Crystal & Symmetry & Case & Theory & Remark & V/N [Å³/atom] & experiment \\
\hline
NaLiFe2F6 (sodium lithium iron fluoride) & Amm2 & +2% uniaxial strain along [001] & PET-OMat-S (machine-learned potential) & doubtful: it relaxed to a cell whose proportions differ from the given one's by over 8% & 11.9 & - \\
InN (indium mononitride) & - & - & DFT (PBE) & - & 16.0 & volume 15.39 Å³/atom (diffraction) \\
intermetallic CoPtNi & I4mm & - & EAM (force field) & - & 12.0 & - \\
InGa2As3 & I-4m2 & -1.2% biaxial strain in the (001) plane & PET-OMAD-S (machine-learned potential) & - & 24.2 & - \\
Zr4C3N & R-3m & -2.25% biaxial strain in the (0001) plane & PET-OMAD-S (machine-learned potential) & - & 12.1 & - \\
GeSi2O6 & C222 & +0.5% biaxial strain in the (001) plane & PET-OMat-S (machine-learned potential) & - & 14.9 & - \\
KCl (muriate of potash) & - & - & rSCAN & - & 30.9 & volume 30.94 Å³/atom (diffraction) \\
monoclinic barium bismuth oxide & C2/m & +1% uniaxial strain along [010] & PET-OMAD-S (machine-learned potential) & - & 16.5 & unstrained BaBiO3 (C2/m): volume 16.51 Å³/atom (diffraction) \\
Li4CuAsF3 & P6/mmm & - & WC & - & 12.4 & - \\
ScZnAlO4 (scandium zinc aluminum oxide) & R3m & -3% biaxial strain in the (0001) plane & PET-MAD-S 1.6 (machine-learned potential) & - & 10.4 & - \\
WMo2ReS8 (tungsten molybdenum rhenium sulfide) & Pmm2 & -1.5% uniaxial strain along [001] & optB88-vdW & - & 18.3 & - \\
intermetallic RuIr3Ni2 & P3m1 & - & DFT (PBEsol) & - & 12.9 & - \\
intermetallic GdCuAl3 & I4mm & - & DFT (PBEsol) & - & 18.0 & - \\
intermetallic ZnAl2 & P-3m1 & -3% biaxial strain in the (0001) plane & PET-OMAD-S (machine-learned potential) & - & 15.1 & - \\
AgCuCl2 (silver copper chloride) & R-3m & at 8 GPa & PET-OMat-S (machine-learned potential) & - & 16.9 & - \\
pilsenite (Bi4Te3) & - & -3% biaxial strain in the (0001) plane & DFT-LDA & - & 32.2 & unstrained Bi4Te3 (R-3m): volume 34.22 Å³/atom (diffraction) \\